At the r²SCAN level, CuV4S8 in F-43m shows a highest magnetic moment on any atom of 1.29 Bohr magnetons, a saturation magnetization of 0.27 T, an abs((N_↑ − N_↓)/(N_↑ + N_↓)) at EF of 81 % and an energy of the lowest non-ferromagnetic order relative to the ferromagnetic state of 5 meV per magnetic atom.

Measurements on LiFe5O8 (spinel) find a saturation magnetisation of 0.375 T. At the HSE06 level, LiFe5O8 in R-3m shows a highest magnetic moment on any atom of 3.99 Bohr magnetons, a saturation magnetization of 0.41 T and an energy of the lowest non-ferromagnetic order relative to the ferromagnetic state of -251 meV per magnetic atom.

At the r2SCAN+U+rVV10 level, Mn2NaKO4 in No. 11 shows a highest magnetic moment on any atom of 3.32 Bohr magnetons, a saturation magnetization of 0.00 T and an energy of the lowest non-ferromagnetic order relative to the ferromagnetic state of -64.2 meV per magnetic atom.

At the r²SCAN level, Rb6K3Rh2O9 in P1 (remark: the magnetic order is undecided) shows a highest magnetic moment on any atom of 1.30 Bohr magnetons, a saturation magnetization of 0.00 T, an abs((N_↑ − N_↓)/(N_↑ + N_↓)) at EF of 0.0 % and an energy of the lowest non-ferromagnetic order relative to the ferromagnetic state of -2 meV per magnetic atom.

According to r2SCAN+U, Mo2FeMgO8 in No. 1 has a highest magnetic moment on any atom of 3.88 Bohr magnetons, a saturation magnetization of 0.00 T and an energy of the lowest non-ferromagnetic order relative to the ferromagnetic state of -64 meV per magnetic atom.

In experiments on FeVMoO7 (P-1), the ordered moment is 4 μB (for Fe, at 4 K, by neutron diffraction). According to r2SCAN+U, FeVMoO7 in P-1 has a highest magnetic moment on any atom of 4.01 Bohr magnetons, a saturation magnetization of 0.00 T and an energy of the lowest non-ferromagnetic order relative to the ferromagnetic state of -5 meV per magnetic atom.

At the r²SCAN level, Fe4Mn2Cs3As6 in No. 71 shows a highest magnetic moment on any atom of 3.69 Bohr magnetons, a saturation magnetization of 0.00 T, an abs((N_↑ − N_↓)/(N_↑ + N_↓)) at EF of 0.0 % and an energy of the lowest non-ferromagnetic order relative to the ferromagnetic state of -396.7 meV per magnetic atom.

At the r²SCAN level, IrFeSi in No. 189 shows a highest magnetic moment on any atom of 2.94 Bohr magnetons, a saturation magnetization of 0.85 T, an abs((N_↑ − N_↓)/(N_↑ + N_↓)) at EF of 63 % and an energy of the lowest non-ferromagnetic order relative to the ferromagnetic state of 62 meV per magnetic atom.

At the r²SCAN level, AgTcO5P in No. 33 shows a highest magnetic moment on any atom of 1.61 Bohr magnetons and a saturation magnetization of 0.35 T.

According to r2SCAN+U, PbFe2O4 in P1 has a highest magnetic moment on any atom of 3.69 Bohr magnetons, a saturation magnetization of 0.00 T and an energy of the lowest non-ferromagnetic order relative to the ferromagnetic state of -300 meV per magnetic atom.

At the r²SCAN level, Ru5GdSi3 in No. 129 shows a highest magnetic moment on any atom of 7.07 Bohr magnetons, a saturation magnetization of 0.44 T and an abs((N_↑ − N_↓)/(N_↑ + N_↓)) at EF of 6 %.

At the r²SCAN level, Lu3AgN in Pm-3m shows a highest magnetic moment on any atom of 0.11 Bohr magnetons, a saturation magnetization of 0.12 T, an abs((N_↑ − N_↓)/(N_↑ + N_↓)) at EF of 60 % and an energy of the lowest non-ferromagnetic order relative to the ferromagnetic state of 19.1 meV per magnetic atom.

According to r2SCAN+U, CrGeO4 in Pmn21 (remark: the magnetic order is undecided) has a highest magnetic moment on any atom of 1.89 Bohr magnetons, a saturation magnetization of 0.41 T, an abs((N_↑ − N_↓)/(N_↑ + N_↓)) at EF of 100 % and an energy of the lowest non-ferromagnetic order relative to the ferromagnetic state of 1 meV per magnetic atom.

At the r2SCAN+U+rVV10 level, VO(OH) in P-1 shows a highest magnetic moment on any atom of 1.48 Bohr magnetons, a saturation magnetization of 0.00 T and an energy of the lowest non-ferromagnetic order relative to the ferromagnetic state of -13 meV per magnetic atom.

Experimentally, LiMnCrF6 (phase not stated) has a saturation moment per atom of 0.456 μB (4.2 K). According to PBE, LiMnCrF6 in R3 has a highest magnetic moment on any atom of 4.15 Bohr magnetons, a saturation magnetization of 0.00 T and an energy of the lowest non-ferromagnetic order relative to the ferromagnetic state of -5 meV per magnetic atom.

According to PBE, Ga2Zn11Fe in No. 12 has a highest magnetic moment on any atom of 0.72 Bohr magnetons, a saturation magnetization of 0.00 T, an abs((N_↑ − N_↓)/(N_↑ + N_↓)) at EF of 0.0 % and an energy of the lowest non-ferromagnetic order relative to the ferromagnetic state of -15 meV per magnetic atom.

At the r2SCAN+U level, Fe4YLa3O12 in No. 6 shows a highest magnetic moment on any atom of 3.93 Bohr magnetons, a saturation magnetization of 0.00 T and an energy of the lowest non-ferromagnetic order relative to the ferromagnetic state of -227 meV per magnetic atom.

At the r²SCAN level, Ir16Mn10P3 in No. 65 (remark: the magnetic order is undecided) shows a highest magnetic moment on any atom of 3.56 Bohr magnetons, a saturation magnetization of 0.00 T, an abs((N_↑ − N_↓)/(N_↑ + N_↓)) at EF of 0.0 % and an energy of the lowest non-ferromagnetic order relative to the ferromagnetic state of -219 meV per magnetic atom.

At the PBE level, CoVP in No. 62 shows a highest magnetic moment on any atom of 0.34 Bohr magnetons, a saturation magnetization of 0.00 T, an abs((N_↑ − N_↓)/(N_↑ + N_↓)) at EF of 0.0 % and an energy of the lowest non-ferromagnetic order relative to the ferromagnetic state of -2 meV per magnetic atom.

In experiments on TiYO3 (Pnma), the ordered moment is 0.753 μB (for Ti, 2 K, neutron powder diffraction) and the saturation moment per atom is 0.168 μB (orthorhombic GdFeO3-type perovskite, single crystal, 5 K, SQUID magnetometry). According to r2SCAN+U, perovskite TiYO3 has a highest magnetic moment on any atom of 0.68 Bohr magnetons, a saturation magnetization of 0.20 T and an energy of the lowest non-ferromagnetic order relative to the ferromagnetic state of 5 meV per magnetic atom.

At the r2SCAN+U+rVV10 level, PtCoI6 in No. 5 shows a highest magnetic moment on any atom of 2.60 Bohr magnetons, a saturation magnetization of 0.00 T and an energy of the lowest non-ferromagnetic order relative to the ferromagnetic state of -2.3 meV per magnetic atom.

At the r²SCAN level, NiCo5Mn3Ge3 in No. 44 shows a highest magnetic moment on any atom of 3.34 Bohr magnetons, a saturation magnetization of 1.33 T, an abs((N_↑ − N_↓)/(N_↑ + N_↓)) at EF of 97 % and an energy of the lowest non-ferromagnetic order relative to the ferromagnetic state of 105 meV per magnetic atom.

At the r2SCAN+U level, FeNaCs2F6 in No. 225 shows a highest magnetic moment on any atom of 4.10 Bohr magnetons, a saturation magnetization of 0.00 T and an energy of the lowest non-ferromagnetic order relative to the ferromagnetic state of -1 meV per magnetic atom.

At the HSE06 level, Li4ZnIrO6 in C2 shows a highest magnetic moment on any atom of 1.26 Bohr magnetons, a saturation magnetization of 0.00 T and an energy of the lowest non-ferromagnetic order relative to the ferromagnetic state of -22 meV per magnetic atom.

According to PBE, Be2PtMn in No. 225 has a highest magnetic moment on any atom of 2.95 Bohr magnetons, a saturation magnetization of 0.82 T, an abs((N_↑ − N_↓)/(N_↑ + N_↓)) at EF of 27 % and an energy of the lowest non-ferromagnetic order relative to the ferromagnetic state of 61 meV per magnetic atom.

At the r2SCAN+U level, VBa3SiO7 in No. 4 (remark: the magnetic order is undecided) shows a highest magnetic moment on any atom of 0.71 Bohr magnetons, a saturation magnetization of 0.06 T and an energy of the lowest non-ferromagnetic order relative to the ferromagnetic state of 0.0 meV per magnetic atom.

At the r²SCAN level, PuVH9 in P-6m2 shows a highest magnetic moment on any atom of 4.01 Bohr magnetons and an abs((N_↑ − N_↓)/(N_↑ + N_↓)) at EF of 100 %.

When CrMnNaF6 (phase not stated) is measured, the saturation moment per atom is 0.67 μB (4.2 K). At the PBE level, CrMnNaF6 in No. 148 shows a highest magnetic moment on any atom of 4.07 Bohr magnetons and a saturation magnetization of 0.00 T.

According to r²SCAN, Ir2RhMnSi2 in No. 11 has a highest magnetic moment on any atom of 3.90 Bohr magnetons, a saturation magnetization of 0.00 T, an abs((N_↑ − N_↓)/(N_↑ + N_↓)) at EF of 0.0 % and an energy of the lowest non-ferromagnetic order relative to the ferromagnetic state of -39.7 meV per magnetic atom.

At the r2SCAN+U+rVV10 level, Fe2K3Cl9 in No. 5 shows a highest magnetic moment on any atom of 3.97 Bohr magnetons, a saturation magnetization of 0.00 T and an energy of the lowest non-ferromagnetic order relative to the ferromagnetic state of -60.3 meV per magnetic atom.

In experiments on Fe3O7P (R3m), the ordered moment is 4.3 μB (rhombohedral, non-centrosymmetric, powder, for Fe). According to r2SCAN+U+rVV10, grattarolaite (Fe3O7P) has a highest magnetic moment on any atom of 3.84 Bohr magnetons, a saturation magnetization of 0.00 T and an energy of the lowest non-ferromagnetic order relative to the ferromagnetic state of -175 meV per magnetic atom.

When Zn0.5Fe2.5O4 (alloy, spinel, Fd-3m) is measured, the saturation moment per atom is 0.829 μB. According to r2SCAN+U, Fe5ZnO8 in No. 160 has a highest magnetic moment on any atom of 3.97 Bohr magnetons, a saturation magnetization of 1.08 T and an energy of the lowest non-ferromagnetic order relative to the ferromagnetic state of -111.4 meV per magnetic atom.